Task: estimate the PBE result for ordered GaP₀.₂As₀.₈ [I-4].
Answer: computed widest gap near the Fermi level 0.432 eV and computed gap between filled and empty levels 0.432 eV
Measurements on GaP0.2As0.8 (alloy, F-43m) find a band gap of 1.65 eV (300 K, direct, electroreflectance).

Q: What does PBE give for CdZnSe2 [P3m1]?
A: The computed widest gap near the Fermi level is 0.754 eV and the computed gap between filled and empty levels is 0.754 eV.
As measured, CdZnSe2 (alloy, F-43m) has a band gap of 2.1 eV (experimental value quoted from Adachi's 2009 compilation).

Q: What does HSE06 give for the point defect Zr_V⁰ in zirconium vanadium fluoride ZrVF₆ [I4/mmm] (32-site supercell) (remark: doubtful)?
A: The computed widest gap near the Fermi level is 1.980 eV.

Q: What does B3LYP give for ordered Ga₀.₂₅Al₀.₇₅N [P3m1] (ε_biaxial = +3%, strain plane (0001))?
A: The computed widest gap near the Fermi level is 4.831 eV and the computed gap between filled and empty levels is 4.831 eV.
Experimentally, Ga0.25Al0.75N (alloy, P63mc) has a band gap of 5.2 eV (film, doped, 295 K, photoluminescence).